{"compound": "B20 nickel monosilicide", "experiment": "NiSi (Pnma): formation enthalpy -20.6 kcal/mol (298 K)", "method": "RPBE", "energy of formation [eV per atom]": -0.36}
{"compound": "bismuth-IV", "experiment": "Bi (Cmce): a = 4.53, c = 4.87 Å (film, 1 layer, 295 K, STM, on the paper's own axes); Bi (trigonal, R-3m): density 9.79 g/cm³ (single crystal, 295 K)", "method": "PBEsol", "lattice constant a [Å]": 11.34, "lattice constant b [Å]": 6.663, "lattice constant c [Å]": 6.534, "density [g/cm³]": 11.24, "mean distance to the nearest neighbour [Å]": 3.293, "shortest distance from Bi to its first shell of neighbours [Å]": 3.251}
{"compound": "NaCl-type tin antimonide", "method": "AM05", "density of states within about 0.2 eV of the Fermi level [states/eV per atom]": 0.428, "mean Fermi velocity [10⁵ m/s]": 13.85, "shear modulus (Hill average) [GPa]": 29.57, "Young's modulus (Hill average) [GPa]": 76.10, "elastic constant C11 [GPa]": 143.1, "elastic constant C12 [GPa]": 17.73}
{"compound": "copper cobaltite (CuCo₂O₄)", "space_group": "No. 160", "system": "uniaxially strained by +3% along [0001]", "method": "PBEsol", "lattice constant a [Å]": 5.589, "lattice constant c [Å]": 14.53, "density [g/cm³]": 6.218, "mean distance to the nearest neighbour [Å]": 1.892, "shortest distance from Cu to its first shell of neighbours [Å]": 1.934, "longest distance from Cu to its first shell of neighbours [Å]": 2.018}
{"compound": "fcc nickel", "experiment": "volume 10.94 Å³/atom (diffraction)", "method": "PBE", "volume [Å³ per atom]": 10.9}
{"compound": "Ag₂BrI", "space_group": "No. 12", "method": "PBE", "lattice constant a [Å]": 14.10, "lattice constant b [Å]": 4.278, "lattice constant c [Å]": 11.92, "density [g/cm³]": 6.457, "mean distance to the nearest neighbour [Å]": 2.896, "β of the conventional cell [°]": 114.9}
{"compound": "rocksalt ytterbium monosulfide", "experiment": "volume 22.87 Å³/atom (diffraction)", "method": "PBE+D3(BJ)-ATM", "volume [Å³ per atom]": 20.8}
{"compound": "As₅GaSr₆", "space_group": "No. 193", "method": "optB88-vdW", "mean electron mass [electron masses]": 0.30}
{"compound": "CdSnTe₂", "space_group": "No. 65", "system": "shear strain of +3% between the [010] and [001] directions", "method": "LDA", "remark": "doubtful", "density of states within about 0.4 eV of the Fermi level [states/eV per atom]": 0.214}
{"compound": "ZrSnSe2Te2", "system": "sheet", "method": "PBEsol", "lattice constant a [Å]": 3.818, "lattice constant b [Å]": 6.955, "mean distance to the nearest neighbour [Å]": 2.739, "height between the outermost atoms [Å]": 3.426, "shortest distance from Sn to its first shell of neighbours [Å]": 2.755, "longest distance from Sn to its first shell of neighbours [Å]": 2.956}
{"compound": "S₅TaV", "space_group": "No. 6", "system": "under 0.5 GPa pressure", "method": "LDA", "calculated band gap [eV]": 0.00}
{"compound": "magnesium germanium nitride (MgGeN₂)", "space_group": "No. 156", "system": "uniaxially strained by -1.6% along [0001]", "method": "PBE+D3", "energy relative to the unstrained cell [meV/atom]": 2.610, "uniaxial stress, positive in tension [GPa]": -4.150}